Simulation summary

- orthorhombic Ir3CoSi2 (Pmc2_1, no. 26), neutral Co on the Ir site (next to 8 Ir and 5 Si), 24-atom simulation cell, with respect to the elemental phases: MACE-MPA-0 (machine-learned potential) energy of formation -0.02 eV
- monoclinic RuAsSe (P2_1/c, no. 14): PET-OMat-S (machine-learned potential) ΔHf -0.40 eV atom⁻¹
- monoclinic Mg4NiO5 (C2/m, no. 12), (100) slab, 17.1 Å thick film: r2SCAN+rVV10 magnetic moment per atom 0.20 Bohr magnetons per atom
- tetragonal Pt2NiAl3 (P-4m2, no. 115), Ga substituting for Pt, 1 out of 8: HSE12s DOS near EF (about ±0.4 eV) 0.379 states/eV per atom
- phi-AgIn2 (I4/mcm, no. 140), (100) slab, 6.8 Å thick film: DFT-HSE06 E_vac − EF 4.08 eV
- NiAu4Ag (P4/mmm), (101) surface, 11.1 Å film: DFT-HSE06 DOS near EF (about ±0.2 eV) 0.370 states/eV per atom
- monoclinic Pd2AuAg2In2 (C2/m, no. 12), neutral interstitial B atom, 28-atom simulation cell, with respect to the elemental phases: DFT-PBEsol energy of formation 1.27 eV
- orthorhombic TaNbNi (Fmmm, no. 69): DFT-HSE06 DOS near EF (about ±0.2 eV) 0.791 states/eV per atom
- orthorhombic Hf2CrN3 (Immm, no. 71), (010) slab, 8.9 Å thick film: DFT-r2SCAN surface energy 1.31 J/m2
- orthorhombic NbMo5PtAg (Pmm2, no. 25), neutral Mo on the Ag site, 32-atom simulation cell, with respect to the elemental phases: DFT-HSE06 (remark: doubtful: it includes the strain energy of another functional's geometry) energy of formation -1.81 eV
- rhombohedral MgLuAlO4 (R3m, no. 160), (11-20) slab, 8.4 Å thick film: DFT-HSE06 surface energy 1.17 J/m2
- rhombohedral Ag2Cr3TaS8 (R-3m, no. 166), neutral Ag on the S site (next to 1 Ag and 3 Cr), 28 atoms/cell: DFT-HSE06 cell spin magnetic moment 17 Bohr magnetons, largest atomic spin magnetic moment 2.945 Bohr magnetons
- rhombohedral MgCd4Se2Te3 (R3m, no. 160): PET-MAD-S 1.6 (machine-learned potential) G_VRH 13.88 GPa, VRH Young's modulus 37.34 GPa, second-order elastic constant C11 63.16 GPa, second-order elastic constant C12 30.18 GPa, second-order elastic constant C13 27.02 GPa, second-order elastic constant C33 67.41 GPa
- orthorhombic TiCu2 (Cmcm, no. 63), (010) slab, 11.3 Å thick film: HSEsol DOS near EF (about ±0.4 eV) 0.405 states/eV per atom
- monoclinic Zn4SSe3 (Cm, no. 8), (010) slab, 5.9 Å thick film: BEEF-vdW calculated energy gap 2.03 eV
- triclinic ZrTi3Ta6Si8 (P1, no. 1): MACE-MPA-0 (machine-learned potential) G_VRH 97.20 GPa, VRH Young's modulus 249.2 GPa, Γ-point frequency of the computational cell's topmost phonon branch 471.6 1/cm, formation energy referenced to the P21/c phases of Ti2Ta3Si4 and Zr2Ta3Si4 3.433 meV atom⁻¹, VRH Poisson's ratio 0.282, polycrystalline longitudinal sound velocity 6.011 km/s
- tetragonal CaRhSi (P4/nmm, no. 129), (100) slab, 14.3 Å thick film: HISS DOS near EF (about ±0.2 eV) 0.373 states/eV per atom
- trigonal HfTaSnS6 (P3m1, no. 156), neutral Ta-site vacancy, 36 atoms/cell: vdW-DF-cx DOS near EF (about ±0.4 eV) 0.203 states/eV per atom
- SrAlSiH, film with its surfaces parallel to the (11-20) planes, ~8 Å thick, outermost H replaced by Cl: DFT-r2SCAN calculated energy gap 0.90 eV
- A15 V3Ir (Pm-3n, no. 223): TM DOS near EF (about ±0.4 eV) 0.797 states/eV per atom
- trigonal Zr6CoAs2 (P31m, no. 157), neutral Zr-site vacancy (13-fold site), 27-atom simulation cell, with respect to the elemental phases: DFT-r2SCAN energy of formation 2.98 eV
- tetragonal WPd5Cu4 (P4/mmm, no. 123), (110) slab, 7.9 Å thick film: DFT-r2SCAN surface energy 1.89 J/m2
- orthorhombic SrCuMnSe3 (Cmcm, no. 63), (110) slab, 7.5 Å thick film: DFT-r2SCAN average nearest-neighbour interatomic distance 2.500 Å, distance between the top and bottom atomic planes of the slab 6.924 Å, shortest interatomic contact 2.289 Å
- orthorhombic Cd2ZnSSe2 (Cmc2_1, no. 36), (110) slab, 18.6 Å thick film: HISS valence band maximum below the vacuum level 6.40 eV
- MnGaGe (I4/mmm), (001) surface, 17.2 Å film: PBEsol+DMFT maximum dynamically screened moment of a d shell in the paramagnetic state 2.147 Bohr magnetons, highest instantaneous on-site magnetic moment of the d electrons 2.732 Bohr magnetons
- NbTe5 (Cmcm), neutral Nb interstitial, 36-atom cell, Nb-rich: r2SCAN+rVV10 (remark: doubtful: it includes the strain energy of another functional's geometry) energy of formation -0.19 eV
- monoclinic MgHf5N6 (C2/m, no. 12), (010) slab, 4.7 Å thick film: PET-OMAD-S (machine-learned potential) surface energy 3.35 J/m2
- tetragonal ZrPd3 (I4/mmm, no. 139): PET-OMat-S (machine-learned potential) ΔHf -0.78 eV atom⁻¹; vs measured: ZrPd3 (P63/mmc): formation enthalpy -337.6 kJ/mol (powder, direct synthesis calorimetry)
- tetragonal Ba2YO3F (P4/nmm, no. 129), (100) slab, 4.3 Å thick film: DFT-r2SCAN surface energy 0.64 J/m2
- hcp cadmium metal (P6_3/mmc, no. 194), neutral interstitial C atom, 36-atom simulation cell, with respect to the elemental phases: MACE-MPA-0 (machine-learned potential) energy of formation 3.40 eV
- tetragonal MgCu2Zn4 (I4/mmm, no. 139), (101) slab, 7.7 Å thick film: DFT-PBEsol E_vac − EF 4.49 eV
- TiTaAl, film with its surfaces parallel to the (10-10) planes, ~8 Å thick, outermost Al replaced by In: DFT-HSE06 E_vac − EF 4.09 eV